Within rev-vdW-DF2, SnZnO2 [Cmc21] (at 1 GPa) is found to have a theoretical band gap of 0.8 eV. B2 RuSi (at 12 GPa) was studied in PW91, where its theoretical band gap equals 0.0 eV. In the lab, RuSi (P213) at ambient pressure shows a band gap of 0.26 eV (electrical transport). Within rSCAN, Ge₂ZrTiO₆ [R3m] is found to have a theoretical band gap of 2.7 eV. zinc-blende GeC [F-43m] (+3% biaxial strain in the (001) plane, other dimensions held) was studied in PBE0@PBE, where its theoretical band gap equals 2.7 eV. Within HSEsol, the indium aluminum oxide InAlO₃ [R3] (same cell size and shape as ScAlO₃) is found to have a theoretical band gap of 4.3 eV. Within GGA-PBEsol, TiSi2C3 [P3m1] (-2.25% biaxial strain in the (0001) plane, other dimensions held) is found to have a theoretical band gap of 1.1 eV. WVS₂Se₂ [P3m1] was studied in r2SCAN+rVV10, where its theoretical band gap equals 0.0 eV. Within r2SCAN0, the yttrium scandium aluminum nitride YScAlN₃ [Imm2] is found to have a theoretical band gap of 2.6 eV. Within GGA-PBE, the lanthanum yttrium aluminum oxide La₂YAl₃O₉ [P3̄m1] (under uniaxial strain of -0.8% in the [112̄0] direction) is found to have a theoretical band gap of 3.2 eV. Within DFT-LDA, the mercury bromide HgBr [I4/mmm] is found to have a theoretical band gap of 1.7 eV. Within HSE06 hybrid DFT, the titanium oxide TiO₂ [P3₂21] is found to have a theoretical band gap of 5.1 eV. In the lab, TiO2 (phase not stated) shows a band gap of 3.0 eV (bulk). the zinc indium selenide ZnIn₂Se₄ [Aem2] (+2.4% isotropic strain within the (001) plane) was studied in revPBE, where its theoretical band gap equals 1.0 eV. Experimentally, unstrained ZnIn2Se4 (phase not stated) has a band gap of 1.82 eV (single crystal, photoelectric measurements).